Computed values

Hg3Te2I2 (C2), non-spin-polarized / r2SCAN+rVV10 / volume 36 Å³ per atom [experiment: Hg3Te2I2 (C2/c): volume = 34.77 Å³/atom (diffraction)]
RuSbAs (P21/c) / DFT-r2SCAN / volume 19 Å³ per atom
Sr4PbSn intermetallic (P21/m) / r2SCAN+rVV10 / volume 38 Å³ per atom
Hg6In5 (P4/mmm) / DFT-r2SCAN / volume 26 Å³ per atom
LaOsN2 (lanthanum osmium nitride) (P4/mmm) / DFT-r2SCAN / volume 14 Å³ per atom
NaZn2GaTe4 (sodium zinc gallium telluride) (I-42m) / r2SCAN+rVV10 / volume 31 Å³ per atom
Ag2BaSe2 (silver barium selenide) (P-3m1) / r2SCAN+rVV10 / volume 26 Å³ per atom
Pb2BrCl3 (R3m) / DFT-r2SCAN / volume 30 Å³ per atom
MoGa4 intermetallic (Im-3m) / DFT-r2SCAN / volume 20 Å³ per atom
SrPdAl (Cmcm) / DFT-r2SCAN / volume 23 Å³ per atom
Bi2Te2S (R3m) / HSE06+D3 / volume 30 Å³ per atom [experiment: Bi2Te2S (R-3m): volume = 32.48 Å³/atom (diffraction)]
KIn(SO4)2 (R-3) / DFT-r2SCAN / volume 14 Å³ per atom
Cs3Pb2I3Cl4 (I4/mmm) / r2SCAN+rVV10 / volume 41 Å³ per atom
HfSe3 (P21/m) / HSE06+D3 / volume 22 Å³ per atom
Rb2Au3Sb (R3m) / DFT-PBE / volume 35 Å³ per atom
NaInGeTe4 (I-4) / r2SCAN+rVV10 / volume 35 Å³ per atom